Computed values

formula & space group & case & theory & remark & result & expt. \\
\hline
YLa$_3$S$_6$ & P3m1 & -1.5% biaxial strain in the (11-20) plane & GGA-PBEsol & - & strain energy 2.315 meV atom⁻¹; average in-plane stress (σ$_{xx}$ + σ$_{yy}$)/2 (tensile > 0) -1.025 GPa & - \\
Ti$_2$TaSiC$_4$ & P3m1 & -1.6% uniaxial strain along [0001] & HSE & - & lowest optical-branch frequency at the BZ center (negative for an imaginary mode) 86.08 cm⁻¹ & - \\
V4MoAl & P4/mmm & at 2 GPa & HSE & - & lowest optical-branch frequency at the BZ center (negative for an imaginary mode) 88.66 cm⁻¹ & - \\
HfGa2Al3 & P-4m2 & - & TM & - & mean atomic volume 17 Å^3/atom & - \\
PtCa$_2$YBa & P4/mmm & - & GGA-PBEsol & - & mean atomic volume 36 Å^3/atom & - \\
rock-salt BeO & - & - & r²SCAN0 & - & theoretical direct gap E$_g$,dir 12.03 eV & BeO (wurtzite, P63mc): band gap = 10.6 eV \\
monoclinic NbLaO$_4$ & - & +2.4% biaxial strain in the (001) plane & GGA-PBEsol & - & lowest optical-branch frequency at the BZ center (negative for an imaginary mode) 79.95 cm⁻¹; mean clamped-ion dielectric constant 4.774; isotropically averaged refractive index n(λ → ∞) 2.185 & unstrained NbLaO4 (C2/c): refractive index = 2.087 (at 589 nm, least principal value) \\
ordered In$_{0.75}$Ga$_{0.25}$As & P$\bar{4}$m2 & +1.5% biaxial strain in the (110) plane & PET-OMAD-S (machine-learned potential) & - & mean atomic volume 27 Å^3/atom & - \\
B$_2$AsN & P$\bar{4}$m2 & +1% biaxial strain in the (001) plane & r²SCAN+D3(BJ)-ATM & - & strain energy 2.652 meV atom⁻¹; average in-plane stress (σ$_{xx}$ + σ$_{yy}$)/2 (tensile > 0) 4.398 GPa & - \\
TaVCSe2 & P3m1 & on the lattice of TaNbCSe2 & rVV10 & without LO-TO splitting & maximum zone-center phonon frequency (no LO-TO splitting) 510 cm⁻¹ & - \\
SnInAg$_{10}$ & C2/m & - & HSE & - & mean atomic volume 18 Å^3/atom & - \\
La2Co3Ge & R-3m & on the lattice of La2Rh3Ge & r²SCAN & - & average nearest-neighbor distance 2.692 angstrom; mean distance between the cobalt site and the 12 closest atoms 2.969 angstrom & - \\